Computed values

Within DFT (r2SCAN), Ba3B2 (P63/mcm) (remark: the magnetic order is undecided) is found to have a largest local moment of 0.06 Bohr magnetons, a spontaneous magnetization of 0.07 T and a Fermi-level spin polarization magnitude of 1 %.
Within DFT (r2SCAN), WMnCo2 (Fm-3m) is found to have a largest local moment of 3.52 Bohr magnetons, a spontaneous magnetization of 1.54 T, a Fermi-level spin polarization magnitude of 34 % and a min(E_non-FM) − EFM of 123 meV per magnetic atom.
Within r2SCAN+rVV10, CoTiW2S6 (P-62m) is found to have a largest local moment of 2.33 Bohr magnetons, a spontaneous magnetization of 0.20 T, a Fermi-level spin polarization magnitude of 72 % and a min(E_non-FM) − EFM of 7 meV per magnetic atom.
Within DFT (r2SCAN), Ti3MnC2 (P63/mmc) is found to have a largest local moment of 3.89 Bohr magnetons, a spontaneous magnetization of 0.00 T, a Fermi-level spin polarization magnitude of 0.00 % and a min(E_non-FM) − EFM of -27 meV per magnetic atom.
Within r2SCAN+rVV10, CoGa2Se3 (P-1) is found to have a largest local moment of 1.54 Bohr magnetons, a spontaneous magnetization of 0.00 T, a Fermi-level spin polarization magnitude of 0.00 % and a min(E_non-FM) − EFM of -38 meV per magnetic atom.
Within r2SCAN+U, Sr3VO5 (I-42d) (remark: the magnetic order is undecided) is found to have a largest local moment of 0.79 Bohr magnetons, a spontaneous magnetization of 0.09 T and a min(E_non-FM) − EFM of 0.0 meV per magnetic atom.
BaY3InSi2 (Pm) was studied in DFT (r2SCAN) (remark: the magnetic order is undecided), where its largest local moment equals 0.14 Bohr magnetons, its spontaneous magnetization equals 0.03 T and its Fermi-level spin polarization magnitude equals 32 %.
Ni7Mn8O24 (P3) was studied in hybrid DFT (HSE06), where its largest local moment equals 2.56 Bohr magnetons, its spontaneous magnetization equals 0.19 T and its min(E_non-FM) − EFM equals -54 meV per magnetic atom.
Within r2SCAN+rVV10, V3NiSb5 (Pm) is found to have a largest local moment of 2.01 Bohr magnetons, a spontaneous magnetization of 0.00 T and a Fermi-level spin polarization magnitude of 0.00 %.
Mn4AlSnGe (P4/nmm) was studied in DFT (r2SCAN) (remark: the magnetic order is undecided), where its largest local moment equals 3.90 Bohr magnetons, its spontaneous magnetization equals 0.00 T, its Fermi-level spin polarization magnitude equals 0.00 % and its min(E_non-FM) − EFM equals -83.4 meV per magnetic atom.
Within DFT (r2SCAN), bcc Fe (Im-3m) is found to have a largest local moment of 2.81 Bohr magnetons, a spontaneous magnetization of 2.62 T, a Fermi-level spin polarization magnitude of 66 % and a min(E_non-FM) − EFM of 365 meV per magnetic atom. In experiments on Fe (Im-3m), the ordered moment is 2.2 μB (for Fe, neutron scattering) and the saturation magnetisation is 2.16 T (99.9% Fe).
Li2Ni5MnO8 (P42/mmc) was studied in r2SCAN+U, where its largest local moment equals 2.70 Bohr magnetons, its spontaneous magnetization equals 0.00 T and its min(E_non-FM) − EFM equals -93 meV per magnetic atom.
Within r2SCAN+rVV10, SnIrO4 (Pmma) (remark: the magnetic order is undecided) is found to have a largest local moment of 0.15 Bohr magnetons, a spontaneous magnetization of 0.00 T, a Fermi-level spin polarization magnitude of 6 % and a min(E_non-FM) − EFM of 1 meV per magnetic atom.
Within DFT (r2SCAN), CoInSn2 (I4/mmm) is found to have a largest local moment of 1.13 Bohr magnetons, a spontaneous magnetization of 0.00 T, a Fermi-level spin polarization magnitude of 0.00 % and a min(E_non-FM) − EFM of -52 meV per magnetic atom.
TiNbCrMnNi (Cm) was studied in DFT (r2SCAN), where its largest local moment equals 3.12 Bohr magnetons, its spontaneous magnetization equals 0.32 T and its Fermi-level spin polarization magnitude equals 8 %.
Li4Zn7CoMo8Re4O48 (R3m) was studied in r2SCAN+U (remark: the magnetic order is undecided), where its largest local moment equals 2.48 Bohr magnetons, its spontaneous magnetization equals 0.01 T and its min(E_non-FM) − EFM equals 0.0 meV per magnetic atom.
Within r2SCAN+rVV10, NiSi2S5 (Pmma) is found to have a largest local moment of 1.43 Bohr magnetons, a spontaneous magnetization of 0.00 T and a min(E_non-FM) − EFM of -18.6 meV per magnetic atom.
Within DFT (r2SCAN), FeAlGe2 (P42/mnm) is found to have a largest local moment of 1.86 Bohr magnetons, a spontaneous magnetization of 0.33 T, a Fermi-level spin polarization magnitude of 22 % and a min(E_non-FM) − EFM of 52 meV per magnetic atom.
Within r2SCAN+rVV10, PbF (R-3m) is found to have a largest local moment of 0.06 Bohr magnetons, a spontaneous magnetization of 0.08 T and a Fermi-level spin polarization magnitude of 7 %.
Ca5MgMn2As2F10 (R-3m) was studied in r2SCAN+U, where its largest local moment equals 3.94 Bohr magnetons, its spontaneous magnetization equals 0.00 T and its min(E_non-FM) − EFM equals -156 meV per magnetic atom.
Within r2SCAN+U+rVV10, BaMnSc2S5 (Cmcm) is found to have a largest local moment of 4.34 Bohr magnetons, a spontaneous magnetization of 0.00 T and a min(E_non-FM) − EFM of -4 meV per magnetic atom.
CoGaNbO6 (P321) was studied in r2SCAN+U, where its largest local moment equals 0.73 Bohr magnetons, its spontaneous magnetization equals 0.00 T and its min(E_non-FM) − EFM equals -9 meV per magnetic atom.
Ca5CAs2 (P21/c) was studied in r2SCAN+rVV10, where its largest local moment equals 0.09 Bohr magnetons, its spontaneous magnetization equals 0.00 T and its min(E_non-FM) − EFM equals -4 meV per magnetic atom.
Within DFT (r2SCAN), FeRu3Os2Al4 (P4/mmm) is found to have a largest local moment of 2.81 Bohr magnetons, a spontaneous magnetization of 0.00 T, a Fermi-level spin polarization magnitude of 0.00 % and a min(E_non-FM) − EFM of -88 meV per magnetic atom.
MnSc2HfSe6 (R3) was studied in r2SCAN+rVV10, where its largest local moment equals 4.35 Bohr magnetons, its spontaneous magnetization equals 0.00 T and its min(E_non-FM) − EFM equals -5 meV per magnetic atom.
CrFe3As3 (C2/m) was studied in r2SCAN+rVV10 (remark: the magnetic order is undecided), where its largest local moment equals 2.94 Bohr magnetons, its spontaneous magnetization equals 1.21 T, its Fermi-level spin polarization magnitude equals 1 % and its min(E_non-FM) − EFM equals 0.0 meV per magnetic atom.
MnRu2Se5 (R3m) was studied in r2SCAN+rVV10 (remark: the magnetic order is undecided), where its largest local moment equals 4.05 Bohr magnetons and its spontaneous magnetization equals 0.00 T.
Within DFT (r2SCAN), Fe2Ga2Ge3 (P-4m2) (remark: the magnetic order is undecided) is found to have a largest local moment of 2.79 Bohr magnetons, a spontaneous magnetization of 0.48 T, a Fermi-level spin polarization magnitude of 36 % and a min(E_non-FM) − EFM of 0.0 meV per magnetic atom.
La3NiAlSe7 (P63) was studied in DFT (r2SCAN), where its largest local moment equals 1.36 Bohr magnetons, its spontaneous magnetization equals 0.00 T and its min(E_non-FM) − EFM equals -21 meV per magnetic atom.
NaCr5C9Se8 (C2/m) was studied in DFT (LDA), where its largest local moment equals 2.43 Bohr magnetons, its spontaneous magnetization equals 0.00 T, its Fermi-level spin polarization magnitude equals 0.00 % and its min(E_non-FM) − EFM equals -63 meV per magnetic atom.
Ni2HfO5 (Pbam) was studied in hybrid DFT (HSE06), where its largest local moment equals 1.63 Bohr magnetons, its spontaneous magnetization equals 0.00 T and its min(E_non-FM) − EFM equals -3 meV per magnetic atom.
ZnSc2CrO6 (P1) was studied in r2SCAN+U, where its largest local moment equals 1.70 Bohr magnetons and its min(E_non-FM) − EFM equals 5 meV per magnetic atom.